Computed values

With WC, we obtain for Pd3Pt2NiGe3 [Pm] a calculated band gap of 0.0 eV.
Calculations on the (11-20) surface of Al3PAs2 [P3m1] (8.0 Å film) with PBE+D3 yield a calculated band gap of 1.2 eV.
Measurements on bulk BaSn5 (hP6-BaSn5 type, P6/mmm) find a band gap of 0 eV (a metal, no gap). With PBEsol, we obtain for a (11-20)-oriented BaSn5 surface [P6/mmm] (10.7 Å film) a calculated band gap of 0.0 eV.
Calculations on InSnSr [P6_3/mmc] with WC yield a calculated band gap of 0.0 eV.
Experimentally, bulk Si3N4 (amorphous) has a band gap of 5.0 eV (stoichiometric). Calculations on the (0001) surface of β-Si3N4 [P63/m] (7.3 Å film) with LDA yield a calculated band gap of 1.9 eV.
Calculations on AgCl2Li [P4/mmm] with RPBE yield a calculated band gap of 1.5 eV.
With PBEsol, we obtain for a (11-20)-oriented HfNb2 surface [P-3m1] (4.7 Å film) a calculated band gap of 0.0 eV.
In the lab, bulk LaSO (Cmce) shows a band gap of 2.56 eV (powder, diffuse reflectance). With HSE06@PBE, we obtain for the (110) surface of LaSO [Cmce] (10.7 Å film) a calculated band gap of 2.9 eV.
With r2SCAN, we obtain for the (100) surface of HfSnO4 [Cmmm] (13.5 Å film) a calculated band gap of 2.0 eV.
With PBE+D3, we obtain for a nanosheet of BeS2Sn [Cm] (4 layers) a calculated band gap of 1.3 eV.
In the lab, Si (Fd-3m) shows a band gap of 1.09 eV (pure). Calculations on Si-I with PBE yield a calculated band gap of 0.6 eV.
With PBE0+D3(BJ)-ATM, we obtain for a (11-20)-oriented CdInO4Sc surface [R3m] (5.1 Å film) a calculated band gap of 3.6 eV.
Calculations on a (001)-oriented CuGeHf surface [I4/mmm] (6.7 Å film) with PBEsol yield a calculated band gap of 0.0 eV.
When MoS2Se2W (alloy, P63/mmc) is measured, the optical gap is 1.74 eV (nanostructure, UV-Vis absorbance). Calculations on a nanosheet of MoS2Se2W [Pm] (3 layers) with PBE+D3(BJ) (remark: doubtful: the gap is so narrow that the bands may be crossed or inverted) yield a calculated band gap of 0.1 eV.
As measured, bulk Ba2PbO4 (I4/mmm) has a band gap of 1.45 eV (powder, diffuse reflectance). Calculations on the (001) surface of Ruddlesden-Popper Ba2PbO4 [I4/mmm] (6.7 Å film) with revPBE+D3(BJ) yield a calculated band gap of 1.5 eV.
With GLLB-SC, we obtain for GaN2Sc [Pmc2_1] a calculated band gap of 4.3 eV.
With PBE+SOC, we obtain for a thin (001)-oriented layer of HfSi2 (about 9 Å thick) a calculated band gap of 0.0 eV.
Calculations on a (11-20)-oriented Al2Cu3Ni3 surface [R-3m] (10.2 Å film) with r2SCAN+rVV10 yield a calculated band gap of 0.0 eV.
Calculations on a (100)-oriented CdHg4S5 surface [Imm2] (8.3 Å film) with LDA yield a calculated band gap of 0.8 eV.
In the lab, bulk Al2O3 (θ, C2/m) shows a band gap of 7.4 eV. With HSE06@PBE, we obtain for a (110)-oriented θ-Al2O3 surface [C2/m] (8.6 Å film) a calculated band gap of 4.9 eV.
Calculations on a (001)-oriented tetragonal BaO2 surface [I4/mmm] (3.5 Å film) with LDA yield a calculated band gap of 2.5 eV.
Measurements on bulk MoO3 (orthorhombic layered, Pnma) find a band gap of 3.0 eV. Calculations on a nanosheet of epsilon-MoO3 (2 layers) with PBEsol yield a calculated band gap of 1.5 eV.
With SCAN, we obtain for S3SeSn2 [R-3m] a calculated band gap of 0.9 eV.
Experimentally, O2Si (phase not stated) has a band gap of 9.0 eV (indirect). Calculations on O2Si [P6_422] with HSE06 yield a calculated band gap of 7.4 eV.
With r2SCAN+rVV10, we obtain for a (010)-oriented Mo2NbW surface [Cmm2] (9.1 Å film) a calculated band gap of 0.0 eV.
When bulk OPb (tetragonal alpha-OPb, P4/nmm) is measured, the band gap is 1.9 eV (optical measurement). Calculations on a nanosheet of tetragonal OPb (5 layers) with LDA (VWN) yield a calculated band gap of 1.5 eV.
Experiment gives bulk Te (helical chains) a band gap of 0.33 eV. With optB88-vdW, we obtain for a (100)-oriented Te surface [Cmmm] (6.8 Å film) a calculated band gap of 0.0 eV.
With HSE06@PBE, we obtain for a (11-20)-oriented La2O2Se surface [P-3m1] (8.1 Å film) a calculated band gap of 3.3 eV.
In experiments on bulk Nb2N (hexagonal, P63/mmc), the band gap is 0 eV (a metal, no gap). With revPBE, we obtain for the (10-10) surface of β-Nb2N [P-31m] (9.1 Å film) a calculated band gap of 0.0 eV.
Calculations on YCl3 [C2/m] with LDA yield a calculated band gap of 4.3 eV.
Experimentally, LiNbO3 (phase not stated) has a band gap of 4.19 eV (6 K, indirect, optical absorption). Calculations on ilmenite-type LiNbO3 with HSE06@PBE yield a calculated band gap of 5.9 eV.
With r2SCAN+D3(BJ), we obtain for the (100) surface of HfZrCN [Pmn21] (8.1 Å film) a calculated band gap of 0.0 eV.